First-principles data

Formula & Symmetry & System & Method & Remark & Result & experiment \\
\hline
Al2Ru & P4/mmm, #123 & - & PBEsol & - & calculated bandgap energy 0.00 eV & Al2Ru (Fddd): band gap = 0.3 eV (polycrystal, 95% dense, Arrhenius fit of resistivity above 500 K) \\
CsInBiH & P3m1, #156 & biaxially strained by -1% in the (0001) plane & HSE06 & - & median photon energy of the optical transitions 3.527 eV; strain energy 1.557 meV/atom; avg. in-plane stress (+ = tension) -0.594 GPa & - \\
CoPtNi2Al4 & I4mm & - & r2SCAN & without LO-TO splitting & maximum zone-center phonon frequency (no LO-TO splitting) 370 cm⁻¹ & - \\
GaAlBP3 & Cm, #8 & in the unit cell of GaAlBAs3 & LDA & - & effective mass of electrons 0.35 m_e & - \\